Calculated properties

GeSi₂O₆ (C2, monoclinic) (+1% biaxial strain in the (001) plane) was studied in PBE, where its atomic volume equals 14 Å³/atom.

LiCo₃O₆ (C2/m, monoclinic) was studied in PBEsol, where its atomic volume equals 10 Å³/atom.

FeCo₃Ni (R3m, rhombohedral) was studied in MEAM (force field), where its atomic volume equals 11 Å³/atom.

Within PBE, Tb₂CoGe₂ (C2/m, monoclinic) is found to have an atomic volume of 20 Å³/atom.

Within revPBE, ScGaN₂ (P-4m2, tetragonal) is found to have an atomic volume of 14 Å³/atom.

Measurements on K5SnAs3 (P21/c) find a volume of 32.29 Å³/atom (293 K, diffraction). Within PBEsol, K₅SnAs₃ (P2₁/c, monoclinic) is found to have an atomic volume of 32 Å³/atom.

Cs₂Sn₂PtS₄ (Fmmm, orthorhombic) was studied in r²SCAN, where its atomic volume equals 33 Å³/atom.

Measurements on CoO (Fm-3m) find a volume of 9.71 Å³/atom (diffraction). Within PBE, CoO (I-4m2, tetragonal) is found to have an atomic volume of 11 Å³/atom.

Si₇C₄Ge₃ (R3m, rhombohedral) was studied in GFN1-xTB (tight binding), where its atomic volume equals 16 Å³/atom.

Within PBE+D3(BJ), Bi₄Te₃SSe₂ (Pm, monoclinic) (-3% uniaxial strain along [001]) is found to have an atomic volume of 30 Å³/atom.

Within MACE-MPA-0 (machine-learned potential), ScGa2AlO6 (R3) is found to have an atomic volume of 10 Å³/atom.

Within PBE+D3, CdCu (P4mm, tetragonal) is found to have an atomic volume of 16 Å³/atom.

Sc₃InN₄ (Pm-3m, cubic) was studied in PET-OMAD-S (machine-learned potential), where its atomic volume equals 12 Å³/atom.

As measured, unstrained Te2GeO6 (P21/c) has a volume of 14.81 Å³/atom (293 K, diffraction). Within CHGNet 0.3.0 (machine-learned potential), Te2GeO6 (P21/c) (+3% uniaxial strain along [001]) is found to have an atomic volume of 16 Å³/atom.

Within PET-OMat-S (machine-learned potential), Cu₂GaAlSe₄ (I-4, tetragonal) is found to have an atomic volume of 22 Å³/atom.

Within r²SCAN, HgP₂ (P2₁/c, monoclinic) is found to have an atomic volume of 23 Å³/atom.